Zr3SnO8 in P1 was studied in HSE, where its calculated E_g (direct) equals 5.14 eV and its calculated E_g^SOC equals 5.12 eV.

Within HSE06+D3, rhombohedral HgK₄As₂ in R3̄m is found to have a calculated E_g (direct) of 1.60 eV, a calculated E_g^SOC of 1.51 eV, a crystallographic density D_x of 3.37 g/cm3 and a ΔE vs. competing phases of -52 meV/atom.

monoclinic Al₂ZnGeN₄ in Pc was studied in HSE, where its calculated E_g (direct) equals 4.28 eV and its calculated E_g^SOC equals 4.28 eV.

tetragonal UBa₂S₆ in P4₂/nmc was studied in r²SCAN, where its calculated E_g (direct) equals 0.51 eV.

Within HSE, Zn2TeSe in P-4m2 is found to have a calculated E_g (direct) of 1.99 eV. As measured, ZnSe0.5Te0.5 (alloy, F-43m) has a band gap of 2.12 eV.

Within PBE0, monoclinic CoCuAg₂O₄ in P2/m is found to have a calculated E_g (direct) of 2.36 eV, a crystallographic density D_x of 7.40 g/cm3 and a ΔE vs. competing phases of 55 meV/atom.

Within HSE, Ho2O2Se in P-3m1 (remark: 4f levels left out) is found to have a calculated E_g (direct) of 3.31 eV.

Within HSE, tetragonal CdBeGe₂P₄ in I4̄ is found to have a calculated E_g (direct) of 2.03 eV.

orthorhombic RaGe₂O₅ in Cmce was studied in HSE, where its calculated E_g (direct) equals 3.78 eV, its crystallographic density D_x equals 7.29 g/cm3 and its ΔE vs. competing phases equals 79 meV/atom.

orthorhombic BaLiN in Pnma was studied in HSE, where its calculated E_g (direct) equals 1.31 eV and its calculated E_g^SOC equals 1.31 eV.

trigonal Cd₅Te₄Se in P3m1 was studied in HSE, where its calculated E_g (direct) equals 1.17 eV and its calculated E_g^SOC equals 0.87 eV. As measured, Cd5Te4Se (alloy, F-43m) has a band gap of 1.43 eV (photoluminescence).

Within HSE, Cu2GeTe2S in Cc is found to have a calculated E_g (direct) of 0.15 eV.